DFT results

HSE03 gives Sn2GePb5 (space group Cmm2) (+3% biaxial strain in the (001) plane) a mean density of states in a window of roughly ±0.2 eV centred on EF of 0.175 states/eV per atom, a strain energy per atom of 9.122 meV per atom and a ⟨σ∥⟩ (tension positive) of 1.199 GPa.
PET-OMAD-S (machine-learned potential) predicts that Zn4HfAl (space group P6/mmm) has a volume per atom of 15.4 Å^3/atom.
HSE predicts that BiAgEu (space group P63mc) has a computed band gap of 0.00 eV.
rMS-RPBEl gives TaHfBa2O6 (space group P4/mmm) a mean density of states in a window of roughly ±0.2 eV centred on EF of 0.233 states/eV per atom.
r²SCAN predicts that WTiCrN3 (space group P3m1) has a formation energy from the elements of -0.84 eV/atom.
optPBE-vdW gives IrSF (space group P3m1) an elastic constant C13 of 23.84 GPa, an elastic constant C33 of 38.86 GPa, an elastic constant C44 of 16.16 GPa and a ν_VRH of 0.251.
SevenNet-l3i5 (machine-learned potential) gives Li4OBrI (space group I4mm) (remark: doubtful: it relaxed to a cell whose proportions differ from the given one's by over 8%; without LO-TO splitting) a highest Γ-point phonon frequency of 553 cm^-1.
r2SCAN+rVV10 gives Ga5FeLa (space group P4/mmm) (same cell size and shape as ScFeGa5) a mean density of states in a window of roughly ±0.2 eV centred on EF of 0.433 states/eV per atom.
HISS predicts that Mo2W (space group Cmmm) has a computed band gap of 0.00 eV.
GGA-PBEsol predicts that ZnIn2Se4 (zinc indium selenide) (space group P-42m) (remark: doubtful) has a static k value of 11.9.
TASK gives Rb2K2SeS (space group Pmn21) a computed Eg (direct) of 4.924 eV.
GGA-PBEsol gives Pt7Ni (space group Fm-3m) (+1% biaxial strain in the (001) plane) a softest optical mode frequency at q = 0 (negative if unstable) of 79.24 cm^-1.
r²SCAN predicts that Ga2In2YN5 (space group Imm2) has an average electron effective mass of 0.14 m₀.
HSE gives D019 GaFe3 (-0.8% equibiaxial strain in (10-10)) (remark: doubtful) a volume per atom of 12.9 Å^3/atom. As measured, unstrained GaFe3 (Pm-3m) has a volume of 12.45 Å³/atom (diffraction).
GGA-PBEsol gives AlSc2Y2N5 (space group R3m) (+2% [1-100] uniaxial strain) a softest optical mode frequency at q = 0 (negative if unstable) of 101.2 cm^-1.
LDA predicts that MgZr3 (space group Fmmm) has a mean density of states in a window of roughly ±0.4 eV centred on EF of 1.025 states/eV per atom.